Calculations on a two-dimensional structure of gallium telluride (GaTe) with r2SCAN (remark: doubtful) yield a hole mass (harmonic mean over directions) of 1.971 m_e. With PBEsol, we obtain for a sheet of SnPtSe2S2 (+4.5% biaxial strain in its plane) a mean distance to the nearest neighbour of 2.500 Å, a height between the outermost atoms of 2.955 Å, a shortest distance from Pt to its first shell of neighbours of 2.436 Å and a longest distance from Pt to its first shell of neighbours of 2.525 Å. With PBEsol, we obtain for RuPdIr2Ge4 (space group No. 6) a mean distance from the Ir site to its 6 nearest neighbours of 2.525 Å. Experiment gives GaP0.6As0.4 (alloy, F-43m) a smallest direct gap of 2.16 eV (polycrystal, 1e+17 carriers per cm³, 300 K, electroreflectance). With HSEsol, we obtain for ordered GaP0.6As0.4 (space group No. 160) (+2.4% biaxial strain parallel to (0001)) a calculated smallest direct gap of 1.278 eV. With r2SCAN, we obtain for SbFeO3 (space group No. 161) a largest spin moment on one atom of 3.930 μB. With PBE, we obtain for Fe4P (space group No. 221) (remark: doubtful) a volume of 14.4 Å³ per atom. With revTPSS, we obtain for Sc3In2GaN6 (space group No. 156) a hole mass (harmonic mean over directions) of 0.446 m_e. With PBEsol, we obtain for bismuth oxide (Bi2O3) (space group No. 167) (using the Cr2O3 cell parameters) a mean distance to the nearest neighbour of 1.848 Å and a mean distance from the Bi site to its 6 nearest neighbours of 2.060 Å. With LDA, we obtain for CaZn3O4 (space group No. 38) (+1% biaxial strain parallel to (010)) (remark: doubtful) a hole mass (harmonic mean over directions) of 0.737 m_e. Calculations on BaCaCd4Sb4 (space group P2/m) with r2SCAN yield an energy of formation of -0.63 eV per atom. Calculations on Cs2TlMnF6 (space group Fm-3m) with vdW-DF-C09 yield an energy of formation of -2.81 eV per atom. Calculations on CdVO3 (space group No. 99) (using the PbVO3 cell parameters) with PBEsol yield a lowest optical phonon at the zone centre (negative if imaginary) of 88.14 cm⁻¹. With revTPSS, we obtain for Bi2FeAlO6 (space group No. 146) a calculated band gap of 1.23 eV. Calculations on SiGe (space group Cm) (+2.4% uniaxial strain along [010]) with LDA yield a mean electron mass of 0.28 electron masses. Calculations on CrMoO5 (space group No. 85) with PBE+U yield a lattice constant a of 6.904 Å and a lattice constant c of 3.738 Å. Calculations on GeSi2O6 (space group No. 21) (+1% [001] uniaxial strain) with r2SCAN yield a longest distance from Ge to its first shell of neighbours of 1.728 Å and a mean transverse strain of -0.432 %. Calculations on In2GaSb3 (space group No. 44) with PET-OMat-S (machine-learned potential) (remark: without LO-TO splitting) yield a top optical phonon of 191 cm⁻¹. With PBE, we obtain for Ba3SiSe (space group No. 156) (remark: doubtful) a hole mass (harmonic mean over directions) of 0.687 m_e. With PBE, we obtain for Na2AuAgZn2 (space group No. 187) a calculated band gap of 0.00 eV. Calculations on CoNiRuSi6 (space group Imm2) with r2SCAN (remark: doubtful: it includes the strain energy of another functional's geometry) yield an energy of formation of -0.38 eV per atom. Calculations on Pd3Au3Sn2 (space group Pmm2) (at 12 GPa) with r2SCAN yield a density of states within about 0.2 eV of the Fermi level of 0.336 states/eV per atom. Calculations on TiMo3CN3 (space group No. 156) (+0.8% biaxial strain parallel to (0001)) with vdW-DF-cx yield a density of states within about 0.2 eV of the Fermi level of 0.322 states/eV per atom, an energy relative to the unstrained cell of 2.976 meV/atom and a mean in-plane stress, positive in tension of 5.695 GPa. With PET-OMat-S (machine-learned potential), we obtain for Sr2HfMnO6 (space group No. 123) (remark: not the ground state) a volume of 13.1 Å³ per atom. With PBEsol, we obtain for Mn2CoPd (space group P4/mmm) (-2% uniaxial strain along [001]) a density of states within about 0.2 eV of the Fermi level of 0.582 states/eV per atom, a mean Fermi velocity of 3.252 10⁵ m/s, a spin polarisation near the Fermi level of 54.91 %, a largest spin moment on one atom of 3.427 μB, an energy relative to the unstrained cell of 2.153 meV/atom and a uniaxial stress, positive in tension of -2.686 GPa. With PBE, we obtain for Au2Cu (space group No. 164) (+1.5% biaxial strain in (0001), no Poisson relaxation) a calculated band gap of 0.00 eV. With AM05, we obtain for LiAgF2 (space group Cm) (-1.6% uniaxial strain along [100]) a mean electron mass of 0.75 electron masses. Calculations on SnPbSi4Ge6 (space group Pm) (-1.5% biaxial strain in the (010) plane) with PET-OMat-S (machine-learned potential) yield a volume of 24.3 Å³ per atom. In experiments on ZnSe (F-43m), the volume is 22.76 Å³/atom (diffraction). With RPBE, we obtain for zinc selenide (ZnSe) a volume of 24.5 Å³ per atom. With PBEsol, we obtain for PbSi3C2Ge2 (space group Pmm2) an energy of formation of 0.38 eV per atom. Calculations on VNbO4 (space group No. 65) (+0.5% biaxial strain parallel to (001)) with PBEsol yield a volume of 10.8 Å³ per atom. Calculations on Cr2In (space group No. 139) with LAK yield a density of states within about 0.2 eV of the Fermi level of 0.744 states/eV per atom and a mean Fermi velocity of 3.531 10⁵ m/s. With PBEsol+D3(BJ), we obtain for Lu2SiGe (space group Pmn21) (remark: doubtful: it includes the strain energy of another functional's geometry) an energy of formation of -0.93 eV per atom.